DFT results

crystal; space group; system; functional; remark; result; experimental value
CsCl-type MgPd; Pm-3m; (110) surface; r2SCAN; -; WF 4.12 eV; -
BC2KO6; I-42d; -; HSE06; -; "HSE06 Young's modulus 41 GPa; shear modulus μ 16 GPa; elastic bulk modulus 36 GPa; smallest directional shear modulus 4.5 GPa; fraction of the volume contraction along the least compressible direction -20.1 %"; -
In2MgN4Si; Pmn2_1; -; r2SCAN; -; mean atomic volume 12.9 Å³ per atom; -
O4SiV2; Pnma; -; r2SCAN; the magnetic order is undecided; magnetic moment per atom 0.00 μB/atom; -
B18K5RbSi6; P-3m1; -; r2SCAN; -; bulk modulus K 97 GPa; -
N5U3; Cmcm; -; r2SCAN; -; "ρ_calc 9.65 g/cc; ΔE vs. competing phases 109 meV atom⁻¹; cohesive energy Ec 6.60 eV/atom"; -
rhombohedral Bi2Se3; R-3m; -; r2SCAN+D4; -; mean atomic volume 29.4 Å³ per atom; volume 28.38 Å³/atom (diffraction)
ClRhS; R-3m; -; r2SCAN; -; theoretical band gap 1.03 eV; -
Bi2S5Si; P2_1; -; r2SCAN+rVV10; -; "ρ_calc 4.87 g/cc; ΔE vs. competing phases 78 meV atom⁻¹; cohesive energy Ec 3.65 eV/atom"; -
CO6PtSn; P6_3mc; -; r2SCAN+rVV10; -; mean atomic volume 13.3 Å³ per atom; -
O5Ti2V; Cc; -; r2SCAN+U; -; "largest atomic magnetic moment 1.91 μ_B; saturation magnetisation μ_0M_s 0.00 T; energy change from FM to the most stable non-FM ordering -21 meV per magnetic atom"; -
SnY3; Pm-3m; -; r2SCAN; -; "largest atomic magnetic moment 0.54 μ_B; saturation magnetisation μ_0M_s 0.25 T; abs(P(EF)) 40 %; energy change from FM to the most stable non-FM ordering 28 meV per magnetic atom"; -